DFT results

MACE-MPA-0 (machine-learned potential) predicts that Ru4GeSi3 (R3) has a Hill shear modulus of 107.2 GPa, a VRH Young's modulus of 266.0 GPa, a C11 of 341.5 GPa, a C12 of 110.4 GPa, a C13 of 73.09 GPa and a C33 of 341.1 GPa.
DFT-PBEsol predicts that PtLiSi (F-43m) (+3% biaxial strain in the (001) plane, other dimensions held) (remark: without LO-TO splitting) has a highest Γ-point phonon frequency of 409 cm^-1.
MACE-MPA-0 (machine-learned potential) gives HfVTiN₃ (P3m1) a Hill shear modulus of 127.8 GPa, a VRH Young's modulus of 326.6 GPa, a C11 of 406.2 GPa, a C12 of 148.2 GPa, a C13 of 172.1 GPa and a C33 of 404.4 GPa.
DFT-PBEsol predicts that Al₄P₂AsSb (Pmm2) (at 2 GPa) has a unit-cell parameter a of 3.991 Å, a b lattice parameter of 7.993 Å, a c lattice constant of 5.631 Å, a density of 3.388 g cm⁻³, a mean NN distance of 2.414 Å and a minimum distance from Sb to its nearest neighbors of 2.578 Å.
PBEsol+D3(BJ) gives trigonal elemental selenium (P3₁21) (remark: doubtful: it relaxed to a cell whose proportions differ from the given one's by over 8%) a mean atomic volume of 22 Å3/atom. In the lab, it shows a volume of 27.10 Å³/atom (diffraction).
DFT-PBEsol gives Ti₂Si₃C₅ (R3m) (+1.6% uniaxial strain along [1-100]) an electron effective mass m* of 0.70 m_0.
RPBE predicts that Rb₃Na₂Br₅ (I4/mmm) (+4.5% biaxial strain in the (001) plane, other dimensions held) has a hole conductivity effective mass (directional harmonic mean) of 2.485 m_0, an E(ε) − E(0) of 13.27 meV atom⁻¹ and a direction-averaged in-plane stress σip (positive for tension) of 1.004 GPa.
DFT (r2SCAN) predicts that Zr2CSn MAX phase (P63/mmc) has a compression modulus of 137 GPa.
DFT-PBEsol gives Na₂SiMoO₆ (R3̄) a formation energy per atom of -2.2 eV per atom.
SevenNet-0 (machine-learned potential) predicts that a 2D slab of HfPtS₂Se₂ (+1.6% biaxial strain in its plane) has an E(ε) − E(0) of 2.918 meV atom⁻¹ and a mean in-plane 2D stress (positive = tensile) of 0.769 N/m.
DFT-PBEsol gives HfTi₂O₆ (P3̄m1) a mean atomic volume of 10 Å3/atom.
PBE+D3(BJ) predicts that TiWMo₂Se₆Te₂ (Cm) (-0.5% biaxial strain in the (100) plane) has a mean atomic volume of 21 Å3/atom.
DFT (r2SCAN) predicts that NaLiO₂ (P6₃/mmc) has a density of 2.497 g cm⁻³, a mean NN distance of 1.913 Å, a unit-cell parameter a of 3.557 Å, a c lattice constant of 7.516 Å and an O-site bond distance averaged over the first neighbor shell of 1.564 Å.
PBE+D3+SOC gives Ga₃Al₃AsP₅ (P1) (at 2 GPa) a hole conductivity effective mass (directional harmonic mean) of 0.270 m_0.
LDA+SOC predicts that Y₄PdGe₈ (Pmm2) (at 5 GPa) has an electronic density of states near the Fermi level (within about 0.4 eV) of 0.367 states/eV per atom.
GW (G₀W₀@PBE) predicts that Hf₃TiO₈ (P2/m) (at 6 GPa) has a theoretical band gap of 4.1 eV.